Calculations on Cr2WO6 in P-31m, #162 with a learned potential, at 300 K with vibrations, on a structure that the potential relaxed and DFT didn't yield a volume at 300 K from a machine-learned potential including vibrational effects of 9.95 Å3/atom. In the lab, Cr2WO6 (P42/mnm) shows a volume of 10.28 Å³/atom (diffraction).
Calculations on CaCo2B2 in I4/mmm with a learned potential, at 300 K with vibrations, on a structure that the potential relaxed and DFT didn't yield a volume at 300 K from a machine-learned potential including vibrational effects of 12.59 Å3/atom.
Calculations on NbNiB in Pnma, #62 with a learned potential, at 300 K with vibrations, on a structure that the potential relaxed and DFT didn't yield a volume at 300 K from a machine-learned potential including vibrational effects of 11.00 Å3/atom. As measured, NbNiB (Cmcm) has a volume of 11.41 Å³/atom (diffraction).
Calculations on Sm2MoSiO8 in I-4m2, #119 with a learned potential, at 300 K with vibrations, on a structure that the potential relaxed and DFT didn't yield a volume at 300 K from a machine-learned potential including vibrational effects of 13.87 Å3/atom.
Calculations on LiTcO4 in Fd-3m, #227 with a learned potential, at 300 K with vibrations, on a structure that the potential relaxed and DFT didn't yield a volume at 300 K from a machine-learned potential including vibrational effects of 13.47 Å3/atom.
With a learned potential, at 300 K with vibrations, on a structure that the potential relaxed and DFT didn't, we obtain for Cs4Sb2S5 in C2, #5 a volume at 300 K from a machine-learned potential including vibrational effects of 38.56 Å3/atom.
Calculations on Ba2BiI in R-3m, #166 with a learned potential, at 300 K with vibrations, on a structure that the potential relaxed and DFT didn't yield a volume at 300 K from a machine-learned potential including vibrational effects of 45.83 Å3/atom.
With a learned potential, at 300 K with vibrations, on a structure that the potential relaxed and DFT didn't, we obtain for Mn2S3O12 in P212121, #19 a volume at 300 K from a machine-learned potential including vibrational effects of 13.10 Å3/atom.
Calculations on Fe2VSb3O12 in I41md, #109 with a learned potential, at 300 K with vibrations, on a structure that the potential relaxed and DFT didn't yield a volume at 300 K from a machine-learned potential including vibrational effects of 10.93 Å3/atom.
With a learned potential, at 300 K with vibrations, on a structure that the potential relaxed and DFT didn't, we obtain for RbKPtC2 in P21/m, #11 a volume at 300 K from a machine-learned potential including vibrational effects of 24.90 Å3/atom.
With a learned potential, at 300 K with vibrations, on a structure that the potential relaxed and DFT didn't, we obtain for Mn16O31 in Fmm2, #42 a volume at 300 K from a machine-learned potential including vibrational effects of 9.55 Å3/atom.
With a learned potential, at 300 K with vibrations, on a structure that the potential relaxed and DFT didn't, we obtain for Mg2Ti2NbN5 in I41/a, #88 a volume at 300 K from a machine-learned potential including vibrational effects of 9.94 Å3/atom.
With a learned potential, at 300 K with vibrations, on a structure that the potential relaxed and DFT didn't, we obtain for Cs4FeS2I2 in Immm, #71 a volume at 300 K from a machine-learned potential including vibrational effects of 41.80 Å3/atom.
Calculations on Cs5I4Br in R-3m, #166 with a learned potential, at 300 K with vibrations, on a structure that the potential relaxed and DFT didn't yield a volume at 300 K from a machine-learned potential including vibrational effects of 46.03 Å3/atom.